## Cu1 Ni9 Rb1 Te2 Zn8 in I4̄m2, no. 119
DFT-r2SCAN results
remark: the magnetic order is undecided
total magnetic moment per atom: 0.05 μ_B/atom

## Al2SbP in I-42d
r2SCAN+rVV10 results
total magnetic moment per atom: 0.00 μ_B/atom

## NiAs-type NiSb
DFT-PBEsol results
enthalpy of formation: -0.31 eV per atom
experiment: formation enthalpy = -66 kJ/mol (298 K, thermochemical tables)

## Ti10C9Sb2 in P-3m1
DFT-r2SCAN results
cell volume per atom: 12.2 Å³ per atom

## Pt2 Zn1 in P3̄m1, no. 164
DFT-r2SCAN results
cell volume per atom: 14.7 Å³ per atom

## Hf3AlB4 in P-6m2
DFT-r2SCAN results
bulk elastic modulus: 190 GPa

## Bi2 Gd16 O27 in C2/m, no. 12
DFT-r2SCAN results
enthalpy of formation: -3.43 eV per atom

## Al1 F5 Pd1 in C2/c, no. 15
DFT-r2SCAN results
calculated electronic band gap: 1.93 eV

## AlB2-type LuB2 in P6/mmm
DFT-r2SCAN results
enthalpy of formation: -0.77 eV per atom

## H5 Mo2 N8 O2 Re3 in Cm, no. 8, carriers: electrons
HSE06 with spin-orbit coupling where it matters, over all directions results
average electron effective mass: 0.49 m₀

## Hf4TiPo2 in I4/mmm
r2SCAN+D4 results
remark: the magnetic order is undecided
maximum local moment m_max: 0.48 Bohr magnetons
magnetic polarization J: 0.00 T
abs((N_↑ − N_↓)/(N_↑ + N_↓)) at EF: 0.00 %
energy of the lowest non-ferromagnetic order relative to the ferromagnetic state: -3.7 meV per magnetic atom

## Bi6 Hf9 Te16 in P3̄, no. 147
r2SCAN+rVV10 results
total magnetic moment per atom: 0.00 μ_B/atom

## Hf3 Mg1 N4 in P6₃/mmc, no. 194
DFT-r2SCAN results
crystal elongation from the Wulff construction: 1.11
particle flatness (Wulff model): 1
Wulff area fraction of the main facet family: 39 %
weighted surface energy γ̄ (Wulff shape): 2.06 J m⁻²
formation energy at a particle size of 5 nm: -1.621 eV per atom
equilibrium morphology sphericity: 0.95

## Al2 Mo1 Si2 Ti1 in Amm2, no. 38
DFT-r2SCAN results
shear modulus: 104 GPa
Young's modulus (Y): 253 GPa

## Be1 N2 Zr1 in P3m1, no. 156
DFT-HSE06 results
calculated smallest valence-to-conduction band separation at the same k-point: 3.61 eV
calculated Eg (with SOC): 2.94 eV

## Hf2 N3 O2 Ta1 in Cmcm, no. 63
DFT-r2SCAN results
cell volume per atom: 13.5 Å³ per atom

## CsHf4O7N in Cm
DFT-r2SCAN results
Wulff area fraction of the main facet family: 29 %

## ZrTiSi in P4/nmm
DFT-r2SCAN results
enthalpy of formation: -0.83 eV per atom

## B2 In1 O6 Tl1 in R32, no. 155
DFT-r2SCAN results
cell volume per atom: 11.0 Å³ per atom

## Ti23S25 in Pm
DFT-r2SCAN results
ρ: 4.30 g/cm^3
E_coh: 5.40 eV per atom
Fermi-level density of states: 0.246 per eV per atom

## InSnI4 in P1, compare: mixture
RPBE results
Eg (RPBE): 2.14 eV

## Ba1 La1 N2 O3 Si1 Y1 in Fmmm, no. 69
DFT-r2SCAN results
shear modulus: 69 GPa
Young's modulus (Y): 176 GPa

## Cl1 Ga1 S1 in P3c1, no. 158
r2SCAN+D4 results
exfoliation energy: 12.8 meV/Å²

## Ge1 S2 in I4̄, no. 82, P_{S} center
the study of a defect (r2SCAN+rVV10, along one configuration coordinate) results
RT width of the acceptor PL band: 0.39 eV
total Huang-Rhys (HR) factor of the defect centre: 12.5

## Li2 O3 Zr1 in Fddd, no. 70
PBE0 results
cell volume per atom: 10.4 Å³ per atom

## Cl16 Si1 Zn6 in I4̄3m, no. 217
DFT-r2SCAN results
shear modulus: 6 GPa
Young's modulus (Y): 16 GPa

## Hf7 Pt8 Sb4 Sn4 in I4̄m2, no. 119
r2SCAN+rVV10 results
shear modulus: 62 GPa
Young's modulus (Y): 163 GPa

## Cl1 F1 Nb2 O11 Ta3 in Cmcm, no. 63
r2SCAN+D4 results
cell volume per atom: 14.9 Å³ per atom

## Ag2 O5 Si1 Zr1 in Pnma, no. 62
HSEsol results
cell volume per atom: 12.4 Å³ per atom

## YBiSc2S6 in R3
the study of doping limits (r2SCAN, against HSE06's band edges) results
p-type pinning energy relative to the VBM: 0.21 eV
upper limit of the Fermi level under n-type doping, measured down from the CBM: 0.88 eV
max(n-type doping limit below CBM, p-type doping limit above VBM): 0.88 eV

## B12 Hf5 Rh2 in R3̄m, no. 166
DFT-r2SCAN results
total magnetic moment per atom: 0.00 μ_B/atom

## C1 S6 Si1 Tl4 in P1̄, no. 2, (1̄11) slab
r2SCAN+rVV10 results
surface formation energy: 0.27 J m⁻²